Simulation summary

At the PBEsol level, the point defect H(i)[0] in La2Pt4AuSn3 (space group P-4m2, No. 115) (supercell of 30 atoms) shows a maximum host-atom displacement of 0.291 Å.

At the HISS level, In5P2As3 (space group C2, No. 5) shows a calculated E_g of 1.1 eV. As measured, In5P2As3 (alloy, F-43m) has a band gap of 0.79 eV (film, 77 K, photoluminescence).

According to LDA, a (100) slab of YTiGe (space group I4/mmm, No. 139) (film 8.0 angstroms in thickness) has a total magnetic moment per atom of 0.0 μB per atom.

According to HSE06, the point defect Ge(Ir) in tetragonal VIr (1 out of 16) has an energy of substitution of -0.2 eV.

According to HSEsol, a neutral C interstitial in ZrV3Mo2N6 (space group P3m1) (48-atom cell) has a density of states within about 0.4 eV of the Fermi energy of 0.346 states/eV per atom.

According to BEEF-vdW, Ca3ZnAl3Sn2 (space group P31m) has a density of states within about 0.4 eV of the Fermi energy of 0.359 states/eV per atom.

At the r2SCAN level, a (110) slab of ZrV4Ru5 (space group P4/mmm, No. 123) (film 4.2 angstroms in thickness) (remark: doubtful) shows a density of states within about 0.2 eV of the Fermi energy of 1.008 states/eV per atom.

According to rev-vdW-DF2, ZrCl4 (space group P2/c) has a cell volume per atom of 27 Å^3/atom. Experimentally, it has a volume of 27.82 Å³/atom (diffraction).

According to HSE06, Cr3Si-type V3Ge has a density of states within about 0.4 eV of the Fermi energy of 0.926 states/eV per atom.

At the PBEsol level, the point defect Au(Mg)[0] (site 2 of 2) in Mg2Au (space group Pnma, No. 62) (24-atom host supercell, Au-rich regime) shows a ΔE_f of -0.9 eV.

At the optPBE-vdW level, the point defect Zn(Ag) in BaSr2Ag6 (space group P6/mmm, No. 191) (1 out of 18) (remark: doubtful: it includes the strain energy of another functional's geometry) shows an energy of substitution of 0.0 eV.

At the PBEsol level, a (110) slab of uranium monoarsenide (space group Pm-3m, No. 221) (film 14.6 angstroms in thickness) shows a workfunction of 3.6 eV.